crystal	space group	system	theory	result	lab value
monoclinic ordered Sn0.5Si0.5O2	C2	uniaxially strained by +1.5% along [010]	PBEsol	elastic strain energy 0.294 meV per atom; uniaxial stress σ (positive in tension) 0.429 GPa	-
Zr2N2S	P63/mmc	-1.5% uniaxial strain along [1-100]	r2SCAN	average volume per atom 14.5 A^3/atom	unstrained Zr2N2S (P63/mmc): volume = 14.47 Å³/atom (diffraction)